Simulation summary

| Crystal | Symmetry | Case | Theory | Remark | V/N [Å³ per atom] | experiment |
|---|---|---|---|---|---|---|
| PbCdTe$_{2}$ | Cm | - | LDA | doubtful | 29.9 | - |
| 2H-SiC | P63mc | -0.75% biaxial strain in the (0001) plane | PET-OMat-S (machine-learned potential) | - | 10.4 | unstrained SiC (P63mc): volume 10.34 Å³/atom (diffraction) |
| KBiHf$_{2}$O$_{6}$ | Amm2 | - | MACE-MPA-0 (machine-learned potential) | - | 14.5 | - |
| RbKS3 | Cmc21 | - | r2SCAN | - | 28.8 | - |
| Sm$_{3}$InN | Pm$\bar{3}$m | uniaxial strain ∥ [001]: +1.5% | PET-OMat-S (machine-learned potential) | - | 24.6 | unstrained Sm3InN (Pm-3m): volume 23.64 Å³/atom (diffraction) |
| WSSe | P$\bar{6}$m2 | -1% equibiaxial strain in (0001) | GFN1-xTB (tight binding) | - | 17.6 | - |
| ordered Sc$_{2}$FeIn$_{0.5}$Al$_{0.5}$ | Pmmm | +2.4% equibiaxial strain in (010) | PBE | - | 18.7 | - |
| Ti$_{2}$HfCN$_{2}$ | P3m1 | - | PBE | - | 10.6 | - |
| alpha-CsSnI3 | Pm-3m | -2% uniaxial strain along [001] | r2SCAN | - | 47.9 | unstrained CsSnI3 (Pnma): volume 43.59 Å³/atom (300 K, diffraction) |
| Bi2Sb2Se3Te3 | Pm | -0.5% biaxial strain in the (001) plane | PET-MAD-S 1.6+D3(BJ) (machine-learned potential) | - | 30.8 | - |
| CdTi2GeO6 | R3 | - | SevenNet-l3i5 (machine-learned potential) | - | 12.9 | - |
| elpasolite (K$_{2}$NaAlF$_{6}$) | - | +1.5% equibiaxial strain in (111) | MACE-MPA-0+D3(BJ) (machine-learned potential) | - | 13.9 | unstrained K2NaAlF6 (Fm-3m): volume 13.36 Å³/atom (diffraction) |
| Pb$_{2}$TiSnO$_{6}$ | P4/mmm | - | SevenNet-l3i5+D3(BJ) (machine-learned potential) | - | 13.0 | - |
| ordered PbS$_{0.8}$Te$_{0.2}$ | I4/m | - | SevenNet-l3i5 (machine-learned potential) | - | 28.7 | - |
| Ge$_{2}$Au$_{2}$Te$_{5}$ | P$\bar{3}$m1 | P$\bar{3}$m1 site ordering, fraction of unlike pairs = 29% | PBEsol | - | 24.8 | - |
| ordered Nb$_{0.5}$Ta$_{0.5}$ | Cmmm | - | PBE | - | 18.2 | - |
| ordered Cd$_{0.5}$Zn$_{0.5}$Se | R3m | - | PET-OMAD-S+D3(BJ) (machine-learned potential) | - | 24.4 | - |
| Nb$_{2}$O$_{5}$ | Pmm2 | - | PBEsol | - | 12.2 | Nb2O5 (C2/c): volume 11.91 Å³/atom (diffraction) |
| ordered CuGa$_{0.5}$Al$_{0.5}$O$_{2}$ | P$\bar{3}$m1 | - | SevenNet-0 (machine-learned potential) | - | 10.8 | - |
| In$_{4}$Ga$_{3}$As$_{3}$Sb$_{4}$ | Cm | under 1.5 GPa pressure | r2SCAN | - | 28.7 | - |
| gamma-PtBi$_{2}$ | - | -4.5% equibiaxial strain in (0001) | PBEsol | - | 24.8 | unstrained PtBi2 (Pa-3): volume 25.09 Å³/atom (diffraction) |
| K$_{2}$PtBr$_{4}$ | P4/mmm | +2.4% equibiaxial strain in (001) | PBEsol | - | 34.1 | - |
| Ga2TeS | Fmmm | at 4.5 GPa | PBEsol | - | 21.0 | - |
| Li3Al2Bi2 | C2/m | +2% biaxial strain in the (010) plane | SevenNet-l3i5 (machine-learned potential) | doubtful: it relaxed to a cell whose proportions differ from the given one's by over 8% | 25.6 | - |